At the DFT-PBEsol level, RbAgIn<sub>2</sub>Br<sub>8</sub> (rubidium silver indium bromide) in P-1, triclinic (at 4 GPa) shows an atomic volume of 26.9 Å³ per atom.
According to DFT-PBE, α-CsCrCl3 in P63/mmc (spins alternating (0001) planes) has an atomic volume of 29.1 Å³ per atom. In the lab, CsCrCl3 (P63mc) shows a volume of 28.38 Å³/atom (diffraction).
At the PET-OMAD-S (machine-learned potential) level, Na2In2GeS6 in Cc (+2.25% uniaxial strain along [100]) shows an atomic volume of 25.3 Å³ per atom. When unstrained Na2In2GeS6 (Cc) is measured, the volume is 25.07 Å³/atom (293 K, diffraction).
At the DFT (r2SCAN) level, BiNbO<sub>4</sub> (bismuth niobium oxide) in Cmmm, orthorhombic shows a directional harmonic mean hole mass ⟨1/m<sub>h</sub>*⟩⁻¹ of 0.375 m_e.
According to GW (G₀W₀@PBE), PbSnO3 in P4mm (on the lattice of PbTiO3) has a calculated energy gap of 3.56 eV. In the lab, unstrained PbSnO3 (Fd-3m) shows a band gap of 2.8 eV (powder, UV-vis diffuse reflectance).
According to rigid-ion Morse (force field), GeSi3O8 in P2/m (-2.4% uniaxial strain along [100]) has a strain-induced change in total energy of 5.817 meV per atom and a uniaxial stress σ (positive in tension) of -9.112 GPa.
According to optB88-vdW, BiCoO<sub>2</sub>S in Pmm2, orthorhombic (at 3 GPa) has a total magnetic moment per atom of 0.00 μB/atom.
At the HSE06@PBE level, ordered Mg<sub>0.5</sub>Zn<sub>0.5</sub>O in Cm, monoclinic (+0.75% biaxial strain in the (001) plane) shows a calculated min. direct gap of 3.675 eV. In experiments on Mg0.5Zn0.5O (alloy, P63mc), the band gap is 4.5 eV (film).
According to PET-OMat-S (machine-learned potential), the Fe-Co-Pt compound Fe<sub>3</sub>Co<sub>2</sub>Pt in P-3m1, trigonal has an elastic constant C<sub>11</sub> of 272.3 GPa, an elastic constant C<sub>12</sub> of 129.7 GPa, an elastic constant C<sub>13</sub> of 96.18 GPa, an elastic constant C<sub>33</sub> of 313.8 GPa and an elastic constant C<sub>44</sub> of 28.54 GPa.
At the DFT-PBEsol level, MnO<sub>2</sub> (manganese oxide) in P4<sub>2</sub>/mnm, tetragonal (on the lattice of TcO2) shows a total magnetic moment per atom of 0.99 μB/atom.
According to DFT-PBEsol, anti-Ruddlesden-Popper Ca<sub>4</sub>OSb<sub>2</sub> in I4/mmm, tetragonal (+1.6% biaxial strain in the (001) plane, other dimensions held) has a directional harmonic mean hole mass ⟨1/m<sub>h</sub>*⟩⁻¹ of 0.298 m_e, a strain-induced change in total energy of 4.873 meV per atom and an avg. in-plane stress (+ = tension) of 1.990 GPa.
According to DFT-PBEsol, a two-dimensional (2D) nanosheet of MoSeTe (+3% biaxial strain in its plane) has a calculated energy gap of 0.00 eV.
At the DFT-PBEsol level, the Ir-Ru compound IrRu in R-3m, rhombohedral (on the lattice of IrCo) shows a DOS within ~0.4 eV of E<sub>F</sub> of 0.784 states/eV per atom.
According to MACE-MPA-0 (machine-learned potential), ordered Ba<sub>0.5</sub>Sr<sub>0.5</sub>PbO<sub>3</sub> in Imm2, orthorhombic (remark: without LO-TO splitting) has an ω<sub>max</sub>(Γ) of 606 cm-1.
According to DFT (r2SCAN), Li2Mn3AlO8 in P2/c has a maximum local spin moment of 3.770 μ_B.
At the PET-MAD-S 1.6 (machine-learned potential) level, TiWAlC (titanium tungsten aluminum carbide) in P-6m2, hexagonal (P-6m2 order with 33% unlike pairs) shows an atomic volume of 13.4 Å³ per atom.